Cl₈TaY (P2, #3)
functional: PET-OMat-S+D3(BJ) (machine-learned potential)
volume: 27.9 Å³/atom

A15 Nb3Sn (Pm-3n)
functional: DFT-r2SCAN
volume: 18.6 Å³/atom
observed: volume = 18.49 Å³/atom (diffraction)